How well do first-principles methods describe nickelaustinite (CaNi(AsO4)(OH))?

Volume
- calculated, r2SCAN+U: 10.89 Å³/atom
- expt.: 10.97 Å³/atom (diffraction)

Density
- calculated, r2SCAN+U: 4.32 g/cm³
- expt.: 4.27 g/cm³ (nickelaustinite)